First-principles data

* InAl$_4$P$_3$As$_2$ in R3m: PBE (remark: without LO-TO splitting) ω$_{max}$(Γ) 440 cm^-1
* LiAlS2 in P3m1, (11-20) surface, 7.5 Å film: HSE03 calculated band gap 3.5 eV
* TaMoS$_4$ in P-6m2: r2SCAN electronic density of states near the Fermi level (within about 0.4 eV) 0.319 states/eV per atom
* TaFe2 in Fd-3m, V substituting for Ta, 1 in 8: MACE-MPA-0 (machine-learned potential) energy of substitution 0.5 eV
* BaSc2HfO6 in Pmc21: LDA calculated band gap 3.4 eV
* (100)-oriented hafnia surface in Pca2$_1$, 7.8 Å thick film: PBEsol CBM depth below vacuum 3.2 eV; vs measured: HfO2 (phase not stated): electron affinity = 2.5 eV
* Mo$_2$S$_3$Te in P3m1: PBE+D3(BJ) lattice parameter a 3.231 Å, c 12.47 Å
* (0001)-oriented ilmenite magnesium metatitanate surface, 4.6 Å thick film: HSEsol valence band maximum below the vacuum level 6.0 eV
* PbSc$_2$SnO$_6$ in R3: mBJ reciprocal of the direction-averaged inverse hole effective mass 3.275 m0
* SnSi3 in P3m1, (11-20) surface, 6.0 Å film, hydrogen-capped: LAK valence band maximum below the vacuum level 5.3 eV
* (0001)-oriented germanium surface in P6$_3$/mmc, 7.4 Å thick film: PBEsol electronic density of states near the Fermi level (within about 0.2 eV) 0.481 states/eV per atom
* 3R-MoS2 in R3m, sheet, 1 layer: HSE06@PBE valence band maximum below the vacuum level 6.0 eV; vs measured: MoS2 (2H monolayer, P63/mmc): ionisation energy = 6.02 eV (monolayer, UPS)
* SbGaSe$_2$Te in C2/m: r2SCAN+rVV10 electronic density of states near the Fermi level (within about 0.2 eV) 0.287 states/eV per atom
* chromium(III) oxychloride in Pmmn, 2D slab, 2-layer-thick film: LDA (VWN) maximum site-projected spin moment 2.607 Bohr magnetons
* Pb2ZnO3 in P4mm, Tl substituting for Pb (site 1 of 4), 12.5% Tl: rSCAN (remark: doubtful) net spin magnetic moment per cell 0.377 Bohr magnetons, maximum site-projected spin moment 0.037 Bohr magnetons
* (110)-oriented Fe$_2$CoNi surface in P4/mmm, 3.4 Å thick film: PBE vacuum work function 4.3 eV